[SevenNet-0 (machine-learned potential)] trigonal GaAlN2 (P3m1): bulk modulus K = 190 GPa
[PW91] tetragonal Ca2Pb3Ga3 (P-4m2): N(E) within ~0.2 eV of E_F = 0.424 states/eV per atom
[optB88-vdW] monoclinic Ti3SiO8 (C2/m) (remark: doubtful): electron effective mass m* = 0.94 mₑ
[PBEsol] tetragonal PbAl2HfO6 (P4/mmm), pressurized to 4 GPa (remark: doubtful): harmonic mean of the directional hole effective masses = 0.455 mₑ
[TPSS] K2BaMgP2O8 (P-3m1): computed E_g^dir = 5.892 eV
[PBEsol] Fe3Co4Pt (Cmmm): magnetic moment = 1.89 μB per atom
[SevenNet-l3i5 (machine-learned potential)] rhombohedral Co2PtNi2 (R3m), (11-20) plane strained biaxially by +1.2%: strain energy = 2.707 meV per atom, ⟨σ_∥⟩ (tension positive) = 2.924 GPa
[PBEsol] tetragonal LiBiSe2 (P4mm): E_form = -0.66 eV atom⁻¹
[PBEsol] hexagonal Ti4CrAlN2 (P-6m2), +1% [0001] uniaxial strain: a = 2.929 Å, c lattice constant = 13.55 Å, calculated density = 4.921 g cm⁻³, avg. NN distance r_NN = 2.240 Å, d_min(Cr–first shell) = 2.732 Å, first-shell Cr bond distance (max.) = 2.929 Å
[PBE+D3(BJ)] trigonal VSSe (P-3m1): E_form = -0.85 eV atom⁻¹
[r²SCAN+rVV10] trigonal TiS2 (P-3m1) (remark: without LO-TO splitting): maximum zone-center phonon frequency (no LO-TO splitting) = 380 1/cm
[PBE] Nb2CuCo (P4/mmm), -1% uniaxial strain along [110]: magnetic moment = 0.00 μB per atom
[MACE-MPA-0 (machine-learned potential)] tetragonal Cs2InBiCl6 (P4/mmm): bulk modulus K = 20 GPa
[PBEsol] LiNbCl6 (R-3): E_form = -1.45 eV atom⁻¹
[r²SCAN] layered hexagonal ScN: average volume per atom = 13.5 A^3/atom [expt.: ScN (Fm-3m): volume 10.94 Å³/atom (diffraction)]
[r²SCAN] monoclinic NbWSi4 (C2/m), biaxially strained by -3% in the (001) plane, cell otherwise fixed: computed band gap = 0.00 eV
[PBEsol] InGaAlP3 (P3m1), +1.5% shear strain between [0001] and [11-20]: strain energy = 0.555 meV per atom, shear stress τ = 0.540 GPa
[HSE06] GeSe, freestanding sheet, +0.75% uniaxial strain along the shortest lattice vector: computed band gap = 1.27 eV
[PBE] trigonal CdHgZn2S4 (P3m1): harmonic mean of the directional hole effective masses = 0.322 mₑ, polycrystalline shear modulus in the Voigt-Reuss-Hill approximation = 22.23 GPa, Hill-averaged Young's modulus = 59.15 GPa, elastic modulus C11 = 84.88 GPa, elastic modulus C12 = 43.71 GPa
[SevenNet-0 (machine-learned potential)] trigonal PdCo2Si6 (P-3m1): lowest zone-center optical phonon frequency (negative if imaginary) = 52.37 1/cm
[r²SCAN] trigonal In2PSb (P3m1), P3m1 site ordering, fraction of unlike pairs = 50%: average volume per atom = 30.3 A^3/atom
[LDA] trigonal InGa5P3As3 (P3m1), pressurized to 4.5 GPa: electron effective mass m* = 0.05 mₑ
[PBEsol] orthorhombic SiSn (Imm2), (001) plane strained biaxially by +2.4%: computed band gap = 0.00 eV
[revPBE+D3(BJ)] orthorhombic Ba2Ge (Pnma): computed band gap = 0.00 eV